First-principles data

r2SCAN run on HfZrO4 (P-4m2), +1.5% shear strain between [001] and [110] finished: mean nearest-neighbor separation = 2.062 angstrom, minimum first-shell distance around Zr = 2.069 angstrom, largest Zr–ligand distance in the first coordination shell = 2.071 angstrom
LDA run on BaCu2 (Fd-3m) finished: K0 = 61 GPa
PBEsol run on HfGe2 (Cmcm), -4.5% biaxial strain in the (010) plane, other dimensions held finished: lowest q = 0 optical phonon frequency ν_opt (minus sign if imaginary) = 94.43 cm^-1
LDA run on Sc2Te (P63mc) finished: volume = 24.5 Å³/atom
r2SCAN run on Al2BaIn2Sr (P4mm) finished: volume = 30.1 Å³/atom
r2SCAN run on CdO3Sr2 (I4/mmm) (remark: without LO-TO splitting) finished: highest optical phonon frequency at Γ = 486 cm^-1
PBEsol run on Au3Zn (P-6m2) finished: D(E) averaged from about 0.2 eV below to about 0.2 eV above EF = 0.306 states/eV per atom, average band velocity magnitude at EF = 9.725 10⁵ m/s, Voigt–Reuss–Hill shear modulus = 27.67 GPa, polycrystalline Young's modulus (Hill) = 78.39 GPa, elastic stiffness constant C11 = 177.2 GPa, elastic stiffness constant C12 = 143.3 GPa
vdW-DF2 run on GaAlB2P4 (Amm2) finished: formation energy per atom = -0.27 eV atom⁻¹
PBEsol run on AsBeLi (P4/nmm), under biaxial strain of -3% in the (100) plane finished: E_strain = 12.99 meV atom⁻¹, average of the two in-plane principal stresses (tension taken as positive) = -5.068 GPa
r2SCAN+SOC run on YAuZnAl2 (I4mm) finished: D(E) averaged from about 0.2 eV below to about 0.2 eV above EF = 0.345 states/eV per atom
PBEsol run on BaCu2Mg (R-3m), fixed BaMgAu2 cell finished: phonon-limited basal-plane resistivity at 300 K = 21.81 μΩ·cm, c-axis resistivity due to electron-phonon scattering at 300 K = 49.85 μΩ·cm, λ = 0.483, mean free path of electrons at 300 K = 6.187 nm
PET-OMAD-S (machine-learned potential) run on CaSSe2Zn2 (I-4m2) (remark: doubtful: the cell is unstable against strain in DFT) finished: elastic stiffness constant C11 = 83.87 GPa, elastic stiffness constant C12 = 25.72 GPa, elastic stiffness constant C13 = 46.85 GPa, elastic stiffness constant C33 = 79.56 GPa, elastic stiffness constant C44 = -79.33 GPa
r2SCAN run on HfZr3C2N2 (Pmmm), on the lattice of HfTi3C2N2 finished: D(E) averaged from about 0.2 eV below to about 0.2 eV above EF = 0.208 states/eV per atom
r2SCAN+D3(BJ) run on VAsO5 (P4/nmm) (remark: doubtful: two programs disagree under rVV10) finished: conduction-band effective mass = 3.15 m_e
rVV10 run on CaIMgSb (R-3m) finished: K0 = 25 GPa
PBEsol run on CsNaP2Zn2 (P4mm) (remark: without LO-TO splitting) finished: highest optical phonon frequency at Γ = 298 cm^-1
PET-OMAD-S (machine-learned potential) run on Br2Cl4K2S (I4/m) finished: elastic stiffness constant C44 = 3.04 GPa, Poisson's ratio (Voigt–Reuss–Hill average) = 0.325, longitudinal sound speed in the polycrystalline material = 2.655 km s⁻¹, transverse elastic wave velocity in the polycrystal = 1.351 km s⁻¹, Debye temperature from elastic wave velocities = 151.3 K
PBEsol run on TiSiO4 (titanium orthosilicate) (Cmmm) finished: calculated Eg = 1.05 eV
HSE06 run on Ag3Sb11 (Cm) finished: average Sb-site bond length (first coordination sphere) = 2.826 angstrom
PBEsol run on Co3CuNiTa (R3m) finished: formation energy per atom = -0.04 eV atom⁻¹
PBEsol run on AlGa2InSb4 (I-4), +1% strain applied along the [110] axis finished: E_strain = 0.677 meV atom⁻¹, uniaxial stress (+ tensile, − compressive) = 0.717 GPa
PBEsol run on HfNb2O7 (Pa-3) (remark: without LO-TO splitting) finished: highest optical phonon frequency at Γ = 984 cm^-1
N12 run on CuPd (P4/mmm), fixed AuCu cell finished: D(E) averaged from about 0.2 eV below to about 0.2 eV above EF = 0.526 states/eV per atom, average band velocity magnitude at EF = 5.642 10⁵ m/s
LDA run on AgTi (P-3m1), superlattice with a 2 + 2 repeat finished: calculated Eg = 0.00 eV
LDA run on ordered Ge0.5Si2.5C (Pmm2), +3.6% strain applied along the [100] axis finished: lowest q = 0 optical phonon frequency ν_opt (minus sign if imaginary) = 104.3 cm^-1
rigid-ion Morse (force field) run on CaO4Zn3 (Pm-3m) finished: volume = 10.6 Å³/atom
PET-OMAD-S+D3(BJ) (machine-learned potential) run on ZnS (zinc sulfide) (P3m1), under biaxial strain of -1% in the (10-10) plane (remark: without LO-TO splitting) finished: highest optical phonon frequency at Γ = 359 cm^-1; vs measured: unstrained ZnS (F-43m): highest zone-centre phonon 277 cm⁻¹ (Raman scattering at room temperature)
PBEsol run on AuBa2Sb (Fm-3m), under biaxial strain of +3% in the (001) plane finished: calculated Eg = 0.43 eV
BEEF-vdW run on CaCd2Te4Zn (R3m) finished: conduction-band effective mass = 0.11 m_e
SevenNet-l3i5 (machine-learned potential) run on AgAlTiZn (F-43m) finished: formation energy per atom = -0.14 eV atom⁻¹
PBEsol run on La2PdZn (Amm2) finished: Poisson's ratio (Voigt–Reuss–Hill average) = 0.407, longitudinal sound speed in the polycrystalline material = 3.028 km s⁻¹, transverse elastic wave velocity in the polycrystal = 1.199 km s⁻¹, Debye temperature from elastic wave velocities = 137.8 K
HSE06 run on MgTiZn (P4/nmm) finished: D(E) averaged from about 0.2 eV below to about 0.2 eV above EF = 0.491 states/eV per atom